Computed values

Mo2TaTi2(0001) (R-3m), 13.9 Å slab | MACE-MPA-0 (machine-learned potential) | surface energy per unit area 2.3 J m⁻²
ordered Ge0.7Si0.3 (Cm) | r²SCAN | cell length a 13.13 angstrom | lattice parameter b 3.959 angstrom | unit-cell edge length c 9.694 angstrom
Ba2TiSnO6 (Amm2), neutral Ba interstitial, 30-atom cell, from the pure elements | PET-OMat-S (machine-learned potential) | ΔEf 8.4 eV
HfRb2ClBr5 (I4mm), substitutional Se impurity at the Br site (5-fold site), substitution level 1/20 | r²SCAN | calculated HOMO-LUMO gap 1.074 eV
ZrV2O7 (Pa-3) | MS1 (remark: doubtful: it includes the strain energy of another functional's geometry) | formation enthalpy -2.8 eV/atom
TiW2SiC4 (P3m1), substitutional Ge impurity at the C site (next to 4 W), substitution level 1/16 | HSE06 | energy of substitution 1.8 eV
copper germanium sulphide (Imm2), substitutional P impurity at the S site (next to 3 Cu and 1 Ge), substitution level 1/15 | r²SCAN+D3(BJ)-ATM | density of electronic states g(E) within roughly 0.4 eV on either side of the Fermi level 0.198 states/eV per atom
ZrCr6Ge6 (P6/mmm), neutral C interstitial, 39-atom cell | PBEsol | density of electronic states g(E) within roughly 0.4 eV on either side of the Fermi level 0.833 states/eV per atom
ZnSc6Te2(10-10) (P-62m), 13.3 Å slab | PET-OMat-S (machine-learned potential) | surface energy per unit area 0.8 J m⁻²
Al2La3O7 (I4/mmm) | HSE06 | density of electronic states g(E) within roughly 0.4 eV on either side of the Fermi level 0.137 states/eV per atom
Al4Ni2IrRu(11-20) (R-3m), 4.1 Å slab | HSE06 (remark: doubtful: it includes the strain energy of another functional's geometry) | surface energy per unit area 2.0 J m⁻²
ZrCu2S3 (C2/m) | PET-OMAD-S (machine-learned potential) | GH 21.54 GPa | Hill-averaged Young's modulus 57.20 GPa | maximum zone-centre vibrational frequency of the computational cell 353.0 cm⁻¹ | VRH Poisson's ratio 0.328 | polycrystalline longitudinal sound velocity 4.176 km s⁻¹ | polycrystalline transverse sound velocity 2.115 km s⁻¹
Ni4Pt5Co4 (P-1), substitutional Ru impurity at the Co site, substitution level 1/8 | SOGGA11 | density of electronic states g(E) within roughly 0.4 eV on either side of the Fermi level 1.340 states/eV per atom | spin polarisation near the Fermi level -41.63 % | net magnetic moment of the simulation cell (spin only) 21.14 Bohr magnetons | max. atomic spin moment ms 1.876 Bohr magnetons
CoMn3V2Si2(11-20) (R3m), 9.9 Å slab | PBEsol (remark: doubtful) | density of electronic states g(E) within roughly 0.2 eV on either side of the Fermi level 0.678 states/eV per atom | spin polarisation near the Fermi level -28.71 % | max. atomic spin moment ms 1.836 Bohr magnetons
PdTl2Br4 (P4/mmm), neutral vacant Br site, simulation box of 28 atoms | PBEsol | net magnetic moment of the simulation cell (spin only) 1 Bohr magnetons | max. atomic spin moment ms 0.523 Bohr magnetons
NiPt3Fe2(101) (P4/mmm), 10.4 Å slab | HSE06 | density of electronic states g(E) within roughly 0.2 eV on either side of the Fermi level 0.422 states/eV per atom | spin polarisation near the Fermi level -38.04 % | max. atomic spin moment ms 3.594 Bohr magnetons
VMoSr4O8 (Cmmm), neutral vacant Sr site (site 2 of 2), simulation box of 28 atoms | WC (remark: doubtful) | spin polarisation near the Fermi level 54.11 % | net magnetic moment of the simulation cell (spin only) 2.455 Bohr magnetons
Mg4TaNbO9 (P3c1) | HSE06 | average volume per atom 11 Å^3/atom
In2Te (Cmcm), (010) surface, 12.9 Å film | PET-MAD-S 1.6 (machine-learned potential) | surface energy per unit area 0.4 J m⁻²
ordered In0.25Al0.75Sb (I-42m), neutral vacant Al site (site 1 of 2), vs. pure elements, 32 atoms/cell | BEEF-vdW (remark: doubtful: it includes the strain energy of another functional's geometry) | ΔEf 2.1 eV
indium orthovanadate-V, substitutional Sb impurity at the In site, substitution level 1/4 | r²SCAN+rVV10 | energy of substitution 1.6 eV
Al4ScAs3Se3 (Pmm2) | r²SCAN | formation enthalpy -0.8 eV/atom
Sr2SnO4 (P42/ncm), Pb substituting for Sn, 1 in 4 | r²SCAN | energy of substitution 3.0 eV
AuPtLaSi2(100) (P4/nmm), 10.8 Å slab | AM05 | workfunction 3.9 eV
manganese monogermanide (P6/mmm) | optB86b-vdW | density of electronic states g(E) within roughly 0.2 eV on either side of the Fermi level 0.657 states/eV per atom | spin polarisation near the Fermi level 8.81 % | max. atomic spin moment ms 2.016 Bohr magnetons [experimental value: MnGe (B20 cubic, P213): ordered moment = 1.83 μB (for Mn, 10 K, neutron powder diffraction)]
PdAl4Si (I41/amd) | PBEsol | density of electronic states g(E) within roughly 0.4 eV on either side of the Fermi level 0.285 states/eV per atom
Ag4Y3Mg (P4/mmm), neutral vacant Y site (site 1 of 3), simulation box of 32 atoms | HSE06 | density of electronic states g(E) within roughly 0.4 eV on either side of the Fermi level 0.605 states/eV per atom
CsH2N, (110) slab, ca. 10 Å thick, in the ordered crystal's own setting, outermost H sites occupied by Li | HSE12 | CBM depth below vacuum 1.0 eV
SnRhZrLi (F-43m) | PBEsol | CBM effective mass 2.80 m₀
CuAu5(110) (P4/mmm), 8.1 Å slab | r²SCAN | surface energy per unit area 1.2 J m⁻²
Cs2RbTcO4 (I-42m) | SG4 | single-crystal elastic constant C44 10.80 GPa | maximum zone-centre vibrational frequency of the computational cell 781.4 cm⁻¹ | VRH Poisson's ratio 0.340 | polycrystalline longitudinal sound velocity 2.823 km s⁻¹ | polycrystalline transverse sound velocity 1.391 km s⁻¹ | elastic Debye temperature θD 162.2 K
hafnium dioxide(110) (Pca21), 10.9 Å slab | LDA | CBM depth below vacuum 2.0 eV [experimental value: HfO2 (phase not stated): electron affinity = 2.7 eV]